When Ag2O3 (space group Fdd2) is calculated with PBEsol, the CBM effective mass is 0.90 m_e.
When a neutral F interstitial defect (F$_\text{i}$) in zinc blende ZnPo (32-atom host supercell, Zn-rich regime) is calculated with optB86b-vdW (remark: doubtful: it includes the strain energy of another functional's geometry), the formation enthalpy is -2.19 eV.
When Cu$_2$C$_2$N$_2$SeS (space group Pm) is calculated with PBEsol, the hole effective mass (harmonic mean over directions) is 0.545 m_e and the energy of mixing ΔE$_{mix}$ (reference states: CuCNS and CuCNSe, both in space group R3m) is 1.436 meV atom⁻¹.
When V_K^{0} (next to 4 Bi, 3 K, 3 Na and 1 Rb) in RbK3Na2Bi2 (space group P3m1) (32-atom cell, from the pure elements) is calculated with r²SCAN, the formation enthalpy is 1.35 eV.
We ran HSE06@PBE on the (111) surface of antifluorite Mg2Ge (space group Fm-3m) (3.7 Å film) and found that its theoretical energy gap is 1.22 eV. When bulk Mg2Ge (Fm-3m) is measured, the band gap is 0.53 eV (300 K, indirect).
When the TaAs$_2$(001) surface (space group I4/mmm) (8.5 Å thick film) is calculated with r²SCAN, the average nearest-neighbour interatomic distance is 2.703 Å, the film thickness measured between the outermost atomic centers is 7.025 Å and the minimum atomic pair distance r$_{min}$ is 2.699 Å.
When Pd3Al (space group P4/mbm) is calculated with MS0, the density of states within about 0.4 eV of the Fermi energy is 0.645 states/eV per atom.
We ran vdW-DF-cx on L10 NiPt (space group P4/mmm) and found that its density of states within about 0.4 eV of the Fermi energy is 1.554 states/eV per atom, its spin polarisation in the vicinity of the Fermi level is -32.05 % and its largest local magnetic moment (spin contribution) is 0.694 μ_B. In experiments on Ni0.5Pt0.5 (alloy, Fm-3m), the ordered moment is 0.28 μB (for Ni, magnetic diffuse neutron scattering).
We ran HSE06 on Cs$_2$CdF$_4$ (space group I4/mmm) and found that its volume per atom is 21.6 Å³/atom.
When Pt replacing Zn (Pt$_\text{Zn}$) in cubic ZnS (1-in-16 replacement) is calculated with r²SCAN, the a is 5.395 Å, the avg. dopant–NN distance (4 neighbors) is 2.383 Å and the volume change per atom is 0.354 %.
We ran HSE06 on Mo$_4$Rh$_8$CoNi$_3$ (space group Cm) (remark: doubtful: it includes the strain energy of another functional's geometry) and found that its energy of mixing ΔE$_{mix}$ (reference states: MoRh$_2$Co and MoRh$_2$Ni, both in space group Amm2) is -23.74 meV atom⁻¹.
We ran SevenNet-0 (machine-learned potential) on a neutral vacant Sb site (Va$_\text{Sb}$) in Nb$_8$RhCo$_2$Sb$_4$ (space group I$\bar{4}$2m) (pure-element reservoirs, 30-atom supercell) and found that its formation enthalpy is 1.71 eV.
We ran PBEsol on the Ir$_4$Rh$_4$Ni(100) surface (space group I4/mmm) (8.0 Å thick film) and found that its E$_{surf}$ is 3.28 J/m2.
We ran SevenNet-0 (machine-learned potential) on NaLiCuF$_6$ (space group P312) and found that its lowest zone-center optical phonon frequency (negative if imaginary) is 71.32 cm^-1.
When the (100) surface of LaRhNiSnAs (space group P4/nmm) (8.6 Å film) is calculated with r²SCAN+rVV10, the work function φ is 4.10 eV.
We ran PBEsol on As substituting for Te in MgHgTe2 (space group I-42d) (1 in 20) and found that its theoretical largest energy gap near the Fermi level is 0.759 eV and its theoretical energy gap between occupied and unoccupied states is 0.000 eV.